First-principles data

Q: What does mBEEF give for the (110) surface plane of PtAuGa2 (Pmc21, #26) (9.3-Å-thick slab) (remark: doubtful: it includes the strain energy of another functional's geometry)?
A: The surface formation energy is 0.91 J m⁻².

Q: What does PBEsol give for Ti substituting for Sn in Hf2SnGeO8 (Cmm2) (1 in 4)?
A: The substitutional energy is -4.20 eV.

Q: What does optB86b-vdW give for K2HfF6 (P-62m, #189)?
A: The average volume per atom is 13.6 Å³/atom.

Q: What does r2SCAN give for a neutral Au monovacancy in AuCu7 (Fm-3m, #225) (32-atom host supercell)?
A: The mean radial displacement of the defect's first coordination shell (positive outward) is -0.084 Å and the greatest distance moved by any host atom is 0.084 Å.

In the lab, ScPd2Pb (Fm-3m) shows a = 6.63 Å (powder X-ray diffraction).
Task: estimate the r2SCAN result for ScPd2Pb (Fm-3m, #225).
Answer: lattice parameter a 6.647 Å

Task: estimate the r2SCAN result for a Pb substitutional on Sb (site 2 of 2) in RbSbS2 (P-1, #2) (25% Pb doping).
Answer: lattice parameter a 6.658 Å, cell parameter along the b axis 6.483 Å, c-axis lattice parameter 12.24 Å, average distance from the dopant site to its 4 nearest neighbors 2.811 Å and change in average atomic volume 0.846 %

Q: What does r2SCAN give for the (110) surface plane of AuZn4Ga (P4/mmm, #123) (7.3-Å-thick slab)?
A: The mean nearest-neighbor separation is 2.589 Å, the vertical distance between the film's topmost and bottommost nuclei is 5.099 Å and the minimum distance between any two atoms is 2.546 Å.

Task: estimate the r²SCAN+rVV10 result for MnZnTi2O6 (R3, #146).
Answer: largest on-site spin moment 4.219 μB

Q: What does r2SCAN give for PbCdSe2 (P63mc)?
A: The E_f is -0.63 eV per atom.

Task: estimate the optPBE-vdW result for the (100) surface of Mg2Ir2Al (Immm) (5.8 Å film).
Answer: work function 4.71 eV

Q: What does MS-B86bl give for a neutral Mo monovacancy in Nb3Mo (Fm-3m, #225) (32-atom host supercell)?
A: The average DOS within approximately ±0.4 eV of the Fermi level is 1.128 states/eV per atom.

Q: What does PBEsol give for an Y substitutional on Sc in LaScZn4 (F-43m, #216) (on 1 of 4 sublattice sites)?
A: The average DOS within approximately ±0.4 eV of the Fermi level is 0.685 states/eV per atom.